{"formula": "tetragonal SrC2", "case": "-3% [110] uniaxial strain", "xc": "r²SCAN", "remark": "without LO-TO splitting", "top zone-centre optical mode [cm-1]": 1907, "measured": "unstrained SrC2 (I4/mmm): highest zone-centre phonon 1852 cm⁻¹ (Raman)"}
{"formula": "TaPt2Te6", "sg": "C2/m", "xc": "r2SCAN+rVV10", "DOS within ~0.2 eV of EF [states/eV per atom]": 0.449}
{"formula": "tetragonal tantalum vanadium selenide TaVSe5", "sg": "I4mm, No. 107", "case": "at 6 GPa", "xc": "GGA-PBEsol", "volumetric mass density [g/cm³]": 6.628, "average nearest-neighbor distance [Å]": 2.347, "shortest bond length from Ta to its first coordination sphere [Å]": 2.436, "first-shell Ta bond distance (max.) [Å]": 2.548, "relative volume change [%]": -37.88}
{"formula": "rhombohedral NbMoCN", "sg": "R3m, No. 160", "case": "biaxial ε∥ = -2%, (0001) plane", "xc": "GGA-PBE", "mean atomic volume [Å³/atom]": 10.7}
{"formula": "zinc-blende ZnS", "sg": "F-43m", "xc": "Stillinger-Weber (force field)", "longitudinal wave velocity of the polycrystalline aggregate [km/s]": 5.132, "transverse acoustic velocity vT in polycrystalline form [km/s]": 2.307, "Debye temperature derived from elastic moduli [K]": 286.6, "measured": "longitudinal speed of sound 5.38 km/s (sphalerite), transverse speed of sound 2.776 km/s (295 K, Voigt-Reuss-Hill average of measured elastic constants), Debye temperature 315 K (zincblende)"}
{"formula": "wurtzite ZnSe", "sg": "P63mc, No. 186", "case": "biaxial ε∥ = +0.75%, (0001) plane", "xc": "GGA-PBEsol", "remark": "doubtful", "average high-frequency dielectric constant": 7.265, "mean long-wavelength refractive index": 2.695, "measured": "unstrained ZnSe (F-43m): electronic permittivity 5.7, refractive index 2.43 (below the gap)"}
{"formula": "YIn2N3", "sg": "P-3m1", "xc": "PET-MAD-S 1.6 (machine-learned potential)", "elastic stiffness constant C44 [GPa]": 81.59, "VRH Poisson's ratio": 0.259, "longitudinal wave velocity of the polycrystalline aggregate [km/s]": 6.238, "transverse acoustic velocity vT in polycrystalline form [km/s]": 3.558, "Debye temperature derived from elastic moduli [K]": 498.4}
{"formula": "cubic iron oxide Fe3O4", "sg": "Fd-3m, No. 227", "case": "biaxial ε∥ = +1.6%, (110) plane", "xc": "GGA-PBEsol", "remark": "not the ground state", "mean atomic volume [Å³/atom]": 9.5, "measured": "unstrained Fe3O4 (Fd-3m): volume 10.58 Å³/atom (diffraction)"}
{"formula": "WMoIrCoCu4", "sg": "Amm2", "case": "+0.5% biaxial strain in the (001) plane", "xc": "GGA-PBEsol", "mean atomic volume [Å³/atom]": 12.8}
{"formula": "orthorhombic ordered Si0.5Ge0.5", "sg": "Pmna, No. 53", "xc": "MACE-MPA-0 (machine-learned potential)", "bulk modulus [GPa]": 79}
{"formula": "hexagonal tungsten arsenide WAs2", "sg": "P6222, No. 180", "xc": "HSE", "calculated energy gap [eV]": 0.00}
{"formula": "orthorhombic strontium zirconium titanium oxide Sr2ZrTiO6", "sg": "Pmm2, No. 25", "xc": "r²SCAN", "calculated energy gap [eV]": 2.95}
{"formula": "hexagonal ScNbN2I2", "sg": "P-6m2, No. 187", "xc": "RPBE+SOC", "remark": "doubtful: the average over energy may be far from the value at the Fermi level itself, and can even change the other way", "DOS within ~0.2 eV of EF [states/eV per atom]": 0.614}
{"formula": "trigonal lutetium fluoride LuF3", "sg": "P-3c1, No. 165", "case": "+3.6% [0001] uniaxial strain, lateral dimensions fixed", "xc": "GGA-PBEsol", "remark": "doubtful", "CBM effective mass [mₑ]": 0.44}
{"formula": "hexagonal intermetallic CoPt", "sg": "P-6m2, No. 187", "case": "keeping the CoCu lattice", "xc": "WC", "net magnetization [μB per atom]": 1.00, "measured": "unstrained CoPt (L1_0, P4/mmm): saturation moment per atom 0.95 μB (sample only partially ordered, neutron diffraction)"}
{"formula": "HfNbTi2O8", "sg": "Cm", "case": "+0.75% biaxial strain in the (001) plane", "xc": "GGA-PBEsol", "remark": "doubtful", "DOS within ~0.4 eV of EF [states/eV per atom]": 0.351}
{"formula": "tetragonal barium strontium vanadium oxide BaSrV2O6", "sg": "P4/mmm, No. 123", "xc": "WC", "density of states at the Fermi level [states/eV per atom]": 0.348}
{"formula": "hexagonal Na2SeO", "sg": "P-6m2, No. 187", "xc": "GGA-PBE", "mean atomic volume [Å³/atom]": 19.8}
{"formula": "Rb2PdF6", "sg": "Fm-3m", "case": "-2% biaxial strain in the (001) plane", "xc": "GGA-PBEsol", "mean atomic volume [Å³/atom]": 17.0, "measured": "unstrained Rb2PdF6 (Fm-3m): volume 17.48 Å³/atom (diffraction)"}
{"formula": "monoclinic intermetallic Cu6Al5", "sg": "C2/c, No. 15", "case": "biaxially strained by +3% in the (001) plane, cell otherwise fixed", "xc": "EAM (force field)", "energy difference ΔE with respect to the unstrained lattice [meV/atom]": 19.86, "average of the two in-plane principal stresses (tension taken as positive) [GPa]": 7.107}
{"formula": "Nb2CoAlS2", "sg": "Pm", "case": "-0.5% uniaxial strain along [100]", "xc": "GGA-PBE", "first-shell Nb bond distance (max.) [Å]": 2.797, "strain averaged over the two transverse directions [%]": 0.119}
{"formula": "tetragonal intermetallic CaCdSn2", "sg": "P4/mmm, No. 123", "case": "biaxial ε∥ = -1.2%, (001) plane", "xc": "GGA-PBE", "unit-cell edge length a [Å]": 4.732, "lattice constant c [Å]": 4.626, "volumetric mass density [g/cm³]": 6.250, "average nearest-neighbor distance [Å]": 3.309, "shortest bond length from Ca to its first coordination sphere [Å]": 3.309, "first-shell Ca bond distance (max.) [Å]": 3.346}
{"formula": "tetragonal intermetallic MnAu2", "sg": "I4/mmm, No. 139", "case": "at 5 GPa", "xc": "CHGNet 0.3.0 (machine-learned potential)", "mean atomic volume [Å³/atom]": 16.4}
{"formula": "rhombohedral lithium tantalum niobium oxide Li2TaNbO6", "sg": "R3, No. 146", "xc": "PET-MAD-S 1.6 (machine-learned potential)", "mean atomic volume [Å³/atom]": 11.1}
{"formula": "Sc6CoTe2", "sg": "P-62m", "case": "-0.5% uniaxial strain along [0001]", "xc": "LDA", "DOS within ~0.2 eV of EF [states/eV per atom]": 1.258}
{"formula": "tetragonal Cs2CdSnBr2Cl4", "sg": "I4/mmm, No. 139", "xc": "r²SCAN", "volumetric mass density [g/cm³]": 3.965, "average nearest-neighbor distance [Å]": 2.917, "unit-cell edge length a [Å]": 7.667, "lattice constant c [Å]": 11.38, "mean distance between the cadmium site and the 6 closest atoms [Å]": 2.679}
{"formula": "trigonal AlBN2", "sg": "P3m1, No. 156", "case": "at 2 GPa", "xc": "LDA", "mean atomic volume [Å³/atom]": 8.0}
{"formula": "monoclinic Zr3CN2", "sg": "C2/m, No. 12", "case": "+3% [100] uniaxial strain", "xc": "GGA-PBE", "unit-cell edge length a [Å]": 17.52, "lattice parameter b [Å]": 3.259, "lattice constant c [Å]": 5.650, "volumetric mass density [g/cm³]": 6.871, "average nearest-neighbor distance [Å]": 2.306, "shortest bond length from C to its first coordination sphere [Å]": 2.294}
{"formula": "rhombohedral intermetallic CoNi2Cu2", "sg": "R3m, No. 160", "case": "biaxial ε∥ = -0.5%, (0001) plane", "xc": "EAM (force field)", "mean atomic volume [Å³/atom]": 11.2}
{"formula": "hexagonal Li3P", "case": "biaxial ε∥ = +3%, (0001) plane", "xc": "GGA-PBEsol", "calculated energy gap [eV]": 0.76}
{"formula": "β-tridymite SiO2", "case": "biaxial ε∥ = -0.8%, (10-10) plane", "xc": "PBE+D3(BJ)", "remark": "doubtful", "harmonic average of the effective mass of holes over crystal directions [mₑ]": 1.794}
{"formula": "monoclinic GaAl2P2As", "sg": "Cm, No. 8", "case": "biaxially strained by +3% in the (001) plane, cell otherwise fixed", "xc": "GGA-PBE", "average nearest-neighbor distance [Å]": 2.440, "shortest bond length from Ga to its first coordination sphere [Å]": 2.419, "first-shell Ga bond distance (max.) [Å]": 2.518}